Calculated properties

B2 ScPt (Pm-3m)
functional: B3LYP
heat of formation: -1.46 eV/atom
lab value: formation enthalpy = -209.6 kJ/mol

Hf2SnC MAX phase (P63/mmc)
functional: HSE06+D3
single-crystal elastic constant C33: 285 GPa
single-crystal elastic constant C44: 123 GPa
single-crystal elastic constant C66: 111 GPa